[EAM (force field)] Ti4CoCu8Al3 (P4/mmm), at 16 GPa (remark: doubtful: it relaxed to a cell whose proportions differ from the given one's by over 8%): average volume per atom = 12 Å³ per atom
[PET-OMat-S (machine-learned potential)] Pb2GaO3Br (P4/nmm), at 9 GPa: average volume per atom = 16 Å³ per atom
[GGA-PBEsol] In4GaAs4Bi (R3m): average volume per atom = 29 Å³ per atom
[r²SCAN] RuSb (Pnma), +2.4% biaxial strain parallel to (010): average volume per atom = 19 Å³ per atom; vs measured: unstrained RuSb (Pnma): volume 18.15 Å³/atom (diffraction)
[PET-OMat-S (machine-learned potential)] Ta2MoGe2Si4 (C222): average volume per atom = 15 Å³ per atom
[GGA-PBEsol] Cu2CoTiSe4 (I-42m): average volume per atom = 21 Å³ per atom
[PET-MAD-S 1.6 (machine-learned potential)] SiGe10C3 (Imm2): average volume per atom = 18 Å³ per atom
[HSE] SrPb2Te3 (P-3m1): average volume per atom = 36 Å³ per atom